{"formula": "fluorite calcium fluoride", "observed": "volume = 13.59 Å³/atom (diffraction)", "xc": "AFQMC", "volume per atom [Å3/atom]": 13.5}
{"formula": "HgZn2Te3", "sg": "C2, No. 5", "xc": "Stillinger-Weber (force field)", "remark": "doubtful", "volume per atom [Å3/atom]": 28.3}
{"formula": "CaCuPtSi2", "sg": "I-4m2, No. 119", "case": "(001) in-plane biaxial strain of +2.4%", "xc": "r2SCAN meta-GGA", "volume per atom [Å3/atom]": 17.2}
{"formula": "MoAgZn2", "sg": "P4/mmm, No. 123", "xc": "WC", "volume per atom [Å3/atom]": 14.7}
{"formula": "SrCa2SSe2", "sg": "Immm, No. 71", "case": "(001) in-plane biaxial strain of -1.2%", "xc": "PET-MAD-S 1.6 (machine-learned potential)", "volume per atom [Å3/atom]": 26.2}
{"formula": "Pb3SnS2Se2", "sg": "Cmmm", "xc": "r2SCAN meta-GGA", "volume per atom [Å3/atom]": 27.6}
{"formula": "YScIn", "sg": "P4/nmm, No. 129", "xc": "r2SCAN+SOC", "volume per atom [Å3/atom]": 27.0}
{"formula": "Y2Sc2AlN5", "sg": "R3m, No. 160", "xc": "PET-OMat-S (machine-learned potential)", "volume per atom [Å3/atom]": 12.2}
{"formula": "LiGaSe2 (lithium gallium selenide)", "sg": "P-4m2, No. 115", "observed": "LiGaSe2 (Pna21): volume = 22.98 Å³/atom (diffraction)", "xc": "PET-MAD-S 1.6 (machine-learned potential)", "volume per atom [Å3/atom]": 23.1}
{"formula": "CuZnHgBS4", "sg": "I-4, No. 82", "xc": "DFT (PBEsol)", "volume per atom [Å3/atom]": 17.4}
{"formula": "Sc5FeSe6", "sg": "P-31m", "xc": "HSE06 hybrid DFT", "remark": "not the ground state", "volume per atom [Å3/atom]": 20.2}
{"formula": "Sc2CoIn", "sg": "P4/mmm, No. 123", "xc": "PET-OMat-S (machine-learned potential)", "volume per atom [Å3/atom]": 18.9}
{"formula": "Al2Cu2S2TeSe", "sg": "Cm, No. 8", "xc": "r2SCAN+SOC", "volume per atom [Å3/atom]": 19.6}
{"formula": "PbTa2O6", "sg": "C2/m", "xc": "vdW-DF2", "volume per atom [Å3/atom]": 16.0}
{"formula": "Mg2NiN2", "sg": "C2/m, No. 12", "xc": "r2SCAN meta-GGA", "volume per atom [Å3/atom]": 12.0}
{"formula": "CaCd3F8", "sg": "Pm-3m", "xc": "HISS+SOC", "volume per atom [Å3/atom]": 13.1}